Calculated properties

YbNiSn (No. 62)
functional: the free ion's multiplets
effective magnetic moment of the free f ion at 300 K: 4.5 μ_B

Li2MnN2 (No. 115)
functional: r2SCAN
remark: the magnetic order is undecided
max. atomic moment: 2.19 μ_B
volume magnetization μ_0M: 0.00 T
abs((N_↑ − N_↓)/(N_↑ + N_↓)) at E_F: 0.0 %
FM stabilisation energy against the most favourable competing order: -3 meV per magnetic atom

tungsten carbide (No. 221)
functional: r2SCAN
bulk elastic modulus: 309 GPa
measured: WC (P-6m2): bulk modulus = 383.8 GPa (polycrystal, ultrasonic velocities to 14 GPa)

Li9Sn2Si (No. 6)
functional: r2SCAN
formation energy from the elements: -0.36 eV/atom

Cs13Ag5F19 (No. 2)
functional: r2SCAN
theoretical E_gap: 0.69 eV

Co2Mn3O8 (Pmn21)
functional: r2SCAN
remark: the magnetic order is undecided
max. atomic moment: 2.49 μ_B
volume magnetization μ_0M: 0.27 T
FM stabilisation energy against the most favourable competing order: -93 meV per magnetic atom

MnN (F-43m)
functional: r2SCAN
magnetic moment per atom: 0.00 μB/atom

NdThOs3Si3 (No. 129), no spin
functional: r2SCAN
modulus of elasticity in shear: 72.1 GPa
modulus of elasticity: 182 GPa